Computed values

RhYMg (Pnma, orthorhombic), Al-on-Mg substitution (Al_Mg), 1 in every 8 substituted by r2SCAN+SOC => density of states within about 0.4 eV of the Fermi level 0.501 states/eV per atom
IrFe2Zr3 (P4/mmm, tetragonal), (110)-oriented surface, 4.5 Å thick film by PBEsol+DMFT => largest lasting moment of a d shell in the paramagnet 0.924 μB, largest instantaneous moment of a d shell 1.970 μB, mass enhancement of the quasiparticles 1.719
CaAs2 (Pnma, orthorhombic), Si-on-As substitution (Si_As) (7-fold site), 1 in every 16 substituted by PET-OMat-S (machine-learned potential) => substitution energy 0.76 eV
CoAsS (cobalt arsenide sulfide) (Pmn21, orthorhombic) by r²SCAN => volume 14.7 Å³/atom [lab value: CoAsS (Pca21): volume = 14.51 Å³/atom (diffraction)]